r2SCAN run on InBPSb (#160) finished: arithmetic mean of the Voigt and Reuss shear moduli = 49.47 GPa, VRH-averaged elastic modulus E = 122.2 GPa, elastic stiffness constant C11 = 144.7 GPa, elastic stiffness constant C12 = 39.30 GPa, elastic stiffness constant C13 = 34.45 GPa
PET-OMAD-S (machine-learned potential) run on HfTa3Si4 (#47) finished: volume = 16 Å3/atom
MACE-MPA-0 (machine-learned potential) run on Al2NP (#156) (remark: without LO-TO splitting) finished: highest Γ-point phonon frequency = 642 cm⁻¹
PBEsol run on CrWN2 (#44) finished: density of electronic states g(E) within roughly 0.2 eV on either side of the Fermi level = 0.589 states/eV per atom, mean Fermi velocity ⟨v_F⟩ = 2.753 10⁵ m/s, spin polarization P close to the Fermi level = 27.04 %, largest on-site spin moment = 1.319 Bohr magnetons
SCAN run on NiCoIn (P63/mmc), at 16 GPa finished: density of electronic states g(E) within roughly 0.2 eV on either side of the Fermi level = 0.936 states/eV per atom, spin polarization P close to the Fermi level = -54.02 %
PBE+SOC run on ZrMoN2 (#164) finished: density of electronic states g(E) within roughly 0.2 eV on either side of the Fermi level = 0.321 states/eV per atom, mean Fermi velocity ⟨v_F⟩ = 3.412 10⁵ m/s
PBE run on hexagonal zinc(II) selenide, -0.8% uniaxial strain parallel to [0001] finished: strain energy E_s = 0.508 meV per atom, uniaxial stress (tension positive) = -0.800 GPa
GFN1-xTB (tight binding) run on SnSi7 (#38), lattice fixed to that of GeSi7 finished: density of electronic states g(E) within roughly 0.2 eV on either side of the Fermi level = 0.035 states/eV per atom, arithmetic mean of the Voigt and Reuss shear moduli = 37.60 GPa, VRH-averaged elastic modulus E = 99.86 GPa, isotropic Poisson ratio (VRH) = 0.328, longitudinal wave speed c_L in a polycrystal = 7.069 km/s, transverse wave speed c_T in a polycrystalline solid = 3.576 km/s
SevenNet-l3i5 (machine-learned potential) run on PdNi2Sn (#225) (remark: without LO-TO splitting) finished: highest Γ-point phonon frequency = 200 cm⁻¹
GW (G0W0 from PBE) run on ferroelectric LiTaO3 (R3c) finished: calculated bandgap = 5.2 eV [expt.: band gap = 4.7 eV]
rev-vdW-DF2 run on NbMoTe4 (#8) finished: volume = 27 Å3/atom
PBE run on zircon-type scandium orthophosphate, -1.5% uniaxial strain parallel to [110] finished: calculated E_g (direct) = 4.963 eV
PBE run on TiPtNi2Si4 (Pm) finished: density of electronic states g(E) within roughly 0.2 eV on either side of the Fermi level = 0.499 states/eV per atom
PET-MAD-S 1.6 (machine-learned potential) run on TaNb3WC5 (R3m) finished: arithmetic mean of the Voigt and Reuss shear moduli = 133.5 GPa, VRH-averaged elastic modulus E = 343.3 GPa, elastic stiffness constant C11 = 435.5 GPa, elastic stiffness constant C12 = 161.1 GPa, elastic stiffness constant C13 = 205.5 GPa, elastic stiffness constant C33 = 387.4 GPa
PBEsol run on TiTaCo6 (#123), -1.5% uniaxial strain parallel to [100] finished: volume = 11 Å3/atom
PBEsol run on BaSrHf2O6 (#123), -1.5% (001) biaxial strain finished: lattice parameter along the a axis = 4.063 Å, c-axis lattice parameter = 8.308 Å, mass density = 8.207 g cm⁻³, avg. NN distance r_NN = 2.208 Å, min. O–1NN distance = 2.032 Å, first-shell O bond distance (max.) = 2.106 Å
MACE-MPA-0 (machine-learned potential) run on MgZr2O5 (#63), (001) biaxial strain, ε_∥ = +1.5%, ε_⊥ = 0 finished: strain energy E_s = 6.422 meV per atom, average in-plane stress (tensile positive) = 4.719 GPa
GLLB-SC run on cristobalite-type germania (#92), (110) biaxial strain, ε_∥ = +1.6%, ε_⊥ = 0 finished: calculated E_g (direct) = 6.333 eV [expt.: unstrained GeO2 (rutile, P42/mnm): optical gap = 5.35 eV (direct-allowed transition)]
PBE run on GaFeO3 (#155), -1.2% (11-20) biaxial strain (remark: not the ground state) finished: lattice parameter along the a axis = 5.077 Å, c-axis lattice parameter = 13.58 Å, mass density = 5.640 g cm⁻³, avg. NN distance r_NN = 1.954 Å, min. Ga–1NN distance = 1.941 Å, first-shell Ga bond distance (max.) = 2.119 Å [expt.: unstrained GaFeO3 (phase not stated): density = 5.53 g/cm³ (Ga(2-x)Fe(x)O3 with x about 1, orthorhombic)]
PBEsol run on BaAlGe (#187) finished: elastic stiffness constant C13 = 22.93 GPa, elastic stiffness constant C33 = 69.45 GPa, elastic stiffness constant C44 = 36.75 GPa, isotropic Poisson ratio (VRH) = 0.197, longitudinal wave speed c_L in a polycrystal = 4.479 km/s, transverse wave speed c_T in a polycrystalline solid = 2.753 km/s
r²SCAN+SOC run on hcp cadmium metal finished: calculated bandgap = 0.0 eV [expt.: band gap = 0 eV (a metal, no gap)]
RPBE run on NaLiSb2F12 (#166), -0.8% (10-10) biaxial strain finished: volume = 19 Å3/atom
PET-OMAD-S (machine-learned potential) run on V2HfCN2 (#156) (remark: without LO-TO splitting) finished: highest Γ-point phonon frequency = 681 cm⁻¹
LDA run on KMo3S3 (P63/m) finished: volume = 20 Å3/atom
PBE run on Ag3Bi (Pm-3m) finished: density of electronic states g(E) within roughly 0.2 eV on either side of the Fermi level = 0.308 states/eV per atom, mean Fermi velocity ⟨v_F⟩ = 10.63 10⁵ m/s
PBEsol run on ZnCu2 (#139), lattice fixed to that of MgCu2 finished: density of electronic states g(E) within roughly 0.2 eV on either side of the Fermi level = 0.311 states/eV per atom
r2SCAN run on ZrWSn2Se4S4 (#12), +1.5% (100) biaxial strain finished: strain energy E_s = 2.232 meV per atom, average in-plane stress (tensile positive) = 0.998 GPa
PBE run on SnSiO4 (P21) finished: formation energy from the elements = -2.1 eV/atom
PET-MAD-S 1.6 (machine-learned potential) run on Ru2B3 (#194), -0.5% (0001) biaxial strain finished: strain energy E_s = 0.881 meV per atom, average in-plane stress (tensile positive) = -3.006 GPa
PBEsol run on Tl3AsS3 (R3m), +1% biaxial strain in the (11-20) plane finished: wavenumber of the lowest-lying optical phonon at the Brillouin zone centre (negative if imaginary) = 23.23 cm⁻¹
PBE run on HfSSe, freestanding sheet, under an in-plane biaxial strain of +0.75% finished: wavenumber of the lowest-lying optical phonon at the Brillouin zone centre (negative if imaginary) = 103.9 cm⁻¹
PBE run on triiron silicide (Fe3Si) (#221) finished: volume = 11 Å3/atom [expt.: Fe3Si (Fm-3m): volume = 11.34 Å³/atom (diffraction)]